Formula, Symmetry, Case, Functional, Remark, Result, experimental value
CaTiO₃ in the perovskite structure with 1 H_i and 1 Ti-site Y per 8 f.u., -, "lowest arrangement found, stress-free, space group P1, pseudocubic axes a ≤ b ≤ c", PBEsol, not checked against measurements, unit cell parameter a 3.834 angstrom; length of lattice vector b 3.871 angstrom; c-axis length 3.892 angstrom; cell volume per formula unit 57.74 Å3; average bond angle at anions shared by neighboring octahedra 150.0 degrees; largest cell-angle deviation Δθ_max from 90° 1.8 degrees, -
a random hcp Ru0.833Pt0.167 alloy, -, -, r2SCAN, -, a_0 2.719 angstrom; lattice constant c 4.306 Å; mean Pt-Pt bond distance 2.743 angstrom; mean d(Pt-Ru) 2.713 angstrom; mean Ru-Ru bond distance 2.682 angstrom, -
HfO₂ in the polar orthorhombic Pca2_1 phase, -, (001) film at +1% biaxial strain, LDA, not checked against measurements, a lattice parameter 5.234 angstrom; unit-cell dimension along the b axis 5.027 angstrom; unit-cell parameter c 4.964 angstrom, -
Hf₀.₅Zr₀.₅O₂ in the polar orthorhombic Pca2_1 structure with Ca replacing 3.12% of the cations and O vacancies on 1.56% (compensating) and 1.56% (uncompensated) of the O sites, -, "stress-free, one quasi-random Zr16Hf15CaO62 cell", LDA, not checked against measurements, a lattice parameter 5.179 angstrom; unit-cell dimension along the b axis 5.005 angstrom; unit-cell parameter c 5.033 angstrom, -
"wz-AlN:Ca,Ti with 8.33% Ca and 8.33% Ti as percentages of all cation sites", -, "stress-free, one quasi-random Al40Ca4Ti4N48 cell", HSE06, not checked against measurements, a lattice parameter 3.181 angstrom; unit-cell parameter c 5.016 angstrom, -
"Sc- and Ta-codoped o-ZrO₂ (Pca2₁), Sc at 12.5% and Ta at 12.5% of the cation sublattice", -, "stress-free, one quasi-random Zr24Sc4Ta4O64 cell", HSE06, not checked against measurements, a lattice parameter 5.249 angstrom; unit-cell dimension along the b axis 5.025 angstrom; unit-cell parameter c 5.059 angstrom, -
tetragonal Pd₈In₂Se, P4/mmm, -, r2SCAN, -, unit-cell parameter a 4.029 angstrom; c-axis length 11.041 angstrom, "a = 4.005, c = 10.952 Å (powder diffraction)"
HfO₂ (polar orthorhombic Pca2₁) doped with Mg on 6.25% of the cation sublattice and charge-balanced by vacancies on 3.12% of O sites, -, "(001) film at +2% biaxial strain, one quasi-random Hf30Mg2O62 cell", LDA, not checked against measurements, a lattice parameter 5.259 angstrom; unit-cell dimension along the b axis 5.082 angstrom; unit-cell parameter c 4.952 angstrom, -
beta-Ni3Sb, Fm-3m, -, r2SCAN, the lattice has imaginary phonons at 295 K in one or more functionals, unit-cell parameter a 5.865 angstrom, a = 5.96 Å (Fe3Al type (D0_3))
L10 PtHg, -, -, RPBE, -, unit-cell parameter a 3.055 angstrom; c-axis length 3.976 angstrom, "a = 2.971, c = 3.825 Å (diffraction)"
orthorhombic Al₆Re, Cmcm, -, r2SCAN, -, unit-cell parameter a 7.590 angstrom; length of lattice vector b 6.573 angstrom; c-axis length 8.9986 angstrom, -
wurtzite GaN with Li on 12.5% of the cation sites and Nb on 12.5% of the cation sites, -, "stress-free, one quasi-random Ga36Li6Nb6N48 cell", HSE06, not checked against measurements, a lattice parameter 3.253 angstrom; unit-cell parameter c 5.109 angstrom, -